PoHgSe2 (space group C2/m), sheet, 4 layers; LDA; IP 5.23 eV
CdTe (space group Pbca), (110) surface, 9.0 Å film; vdW-DF3-opt1; IP 5.65 eV [lab value: CdTe (F-43m): ionisation energy = 5.8 eV ((110) face)]
HfSeH2 (space group R-3m), 2D sheet, 3 layers; HSE12s+SOC; IP 6.01 eV
SnGe5S4Se8, sheet; PBEsol; IP 5.75 eV